First-principles data

With r2SCAN, we obtain for ZnAlN (Cmc2_1, No. 36) an average volume per atom of 12.1 Å3/atom.
With r2SCAN, we obtain for CrRu4Ga3 (I4/mmm, No. 139) an average volume per atom of 13.4 Å3/atom.
With r2SCAN, we obtain for GeTc2O6 (P-31m, No. 162) an average volume per atom of 9.9 Å3/atom.
Calculations on ScTi4Cu8Zn3 (Pm-3m, No. 221) with PBEsol yield an average volume per atom of 13.5 Å3/atom.
With r2SCAN, we obtain for Al2SiO5 (C2/m, No. 12) an average volume per atom of 8.9 Å3/atom. In the lab, Al2SiO5 (P-1) shows a volume of 9.14 Å³/atom (diffraction).
With r2SCAN, we obtain for BaPtI6 (R-3, No. 148) (spin-restricted) an average volume per atom of 40.8 Å3/atom.
With r2SCAN+U, we obtain for NiScRhO5 (P2_1/c, No. 14) an average volume per atom of 11.0 Å3/atom.
With r2SCAN, we obtain for Sr4Sb2O9 (P2_1/c, No. 14) an average volume per atom of 14.5 Å3/atom.